DFT results

Formula  Symmetry  System  experiment  Theory  Result
Sc2Mg6N  P-3m1, trigonal  compare: mixture  -  DFT (PBEsol)  V_0 (PBEsol) 20.20 Å³ per atom; PBEsol formation enthalpy ΔH_f at 0 K -0.480 eV per atom
Cu2ZnIn2S5  Cm, monoclinic  -  -  DFT (r2SCAN)  max. principal κ_L (300 K, BTE, r2SCAN) 8.69 W m-1 K-1; isotopically pure average lattice thermal conductivity at 300 K (r2SCAN, BTE) 8.21 W m-1 K-1; r2SCAN BTE 4ph share of heat-carrying phonon scattering at T = 300 K 19.3 %; phonon mean free path at 50% cumulative lattice thermal conductivity at 300 K (BTE, r2SCAN) 180.8 nm; κ_L along a at 300 K (BTE, r2SCAN) 8.00 W m-1 K-1; b-axis lattice thermal conductivity at 300 K from the Boltzmann transport equation with r2SCAN 8.69 W m-1 K-1
MnCoNi6  Fm-3m  -  -  DFT (r2SCAN)  calculated density 8.90 g cm⁻³; decomposition energy (negative if stable) 4 meV per atom; atomization energy per atom 4.59 eV per atom; electronic density of states at the Fermi level N(E_F) 0.84 per eV per atom
ordered Mg0.5Zn0.5Sb2  F222, orthorhombic  temperature: 600, bands: hse06, carriers: holes, doping: 19  -  r2SCAN's bands fitted to HSE06's (with spin-orbit coupling)  energy gap E_g of the band structure used, at the HSE06+SOC level 0.93 eV
RbNbTe2  P63/mmc, hexagonal  -  -  r2SCAN+rVV10  bulk elastic modulus 48 GPa
La2MgSi2S2  R-3m, rhombohedral  (0001) face  -  DFT (PBEsol)  E_vac − E_F 2.65 eV
Mg7NiO8  R-3m, rhombohedral  temperature: 300  -  r2SCAN+U  four-phonon scattering fraction for heat-carrying modes at 300 K from the Boltzmann transport equation with r2SCAN+U 8.4 %; Λ_50 (r2SCAN+U phonon BTE, 300 K) 22.0 nm; relative increase in r²SCAN+U κ_ph at T = 300 K with isotope scattering switched off 9.0 %
Li2SrSiTe4  Pnma, orthorhombic  -  -  r2SCAN+rVV10  formation energy per atom -0.93 eV per atom
YMg9  P-6m2, hexagonal  -  -  DFT (r2SCAN)  formation energy per atom 0.03 eV per atom
Ga2BiSb2  Cmc21, orthorhombic  -  -  DFT (r2SCAN)  calculated density 6.27 g cm⁻³; decomposition energy (negative if stable) 39 meV per atom; atomization energy per atom 2.76 eV per atom
Ca3PbS4  I4/mmm, tetragonal  -  -  DFT (r2SCAN)  ε_∞ (r2SCAN) 6.55
CuIn5S8  F-43m  -  CuIn5S8 (alloy, Fd-3m): band gap = 1.35 eV (0 K, intrinsic resistivity and Hall effect)  hybrid DFT (HSE06)  computed electronic band gap 1.08 eV
AgCuHgZnI6  C2, monoclinic  -  -  r2SCAN+rVV10  V/N 34.9 Å³ per atom
MnTi2O5  Cc  -  -  r2SCAN+U  formation energy per atom -2.98 eV per atom
VCo  Pm-3m, cubic  -  -  DFT (r2SCAN)  calculated density 7.57 g cm⁻³; decomposition energy (negative if stable) -48 meV per atom; atomization energy per atom 4.85 eV per atom; electronic density of states at the Fermi level N(E_F) 0.43 per eV per atom
Sc2TcNi  P4/mmm, tetragonal  (201) face  -  DFT (r2SCAN)  surface formation energy 1.82 J m-2
BiCd2BF4  I-4, tetragonal  -  -  hybrid DFT (HSE06)  computed E_g^dir 1.78 eV; calculated density 4.25 g cm⁻³; decomposition energy (negative if stable) -4 meV per atom
3R-AgAlO2  -  temperature: 300, carriers: electrons, doping: 19  -  AMSET in r2SCAN with spin-orbit coupling  AMSET-calculated electron mobility μ_e at 300 K 73 cm2/V·s; n-type Seebeck coefficient S (10¹⁹ cm⁻³, 300 K, AMSET) -219 μV K⁻¹; maximum n-type power factor at 300 K (AMSET) 4.8 μW/(cm K²)
Ba2Sr3P3H  C2/m, monoclinic  (110) face  -  DFT (r2SCAN)  surface formation energy 0.68 J m-2
Be8Si3  Ibam  (121) surface  -  DFT (r2SCAN)  E_vac − E_F 4.58 eV
Ti4C3O  Pm-3m, cubic  -  -  phonons alone in r2SCAN, at 300 K  electron MFP at 300 K from r²SCAN 6.2 nm
InBi9Sb2  P-3m1, trigonal  -  -  r2SCAN+rVV10  bandwidth of hyperbolic dispersion 0.00 eV; CIELAB chroma 0.0; lightness in CIE L*a*b* colour space 98; a* (CIE 1976 L*a*b*) 0.00; CIELAB b* 0.0; lowest principal plasma energy 6.91 eV
TiVAlN  P63mc, hexagonal  -  -  DFT (r2SCAN)  magnetic moment per atom 0.00 μB/atom
ordered CdTe0.75Se0.25  P-43m, cubic  (110) face  -  r2SCAN+rVV10  surface formation energy 0.38 J m-2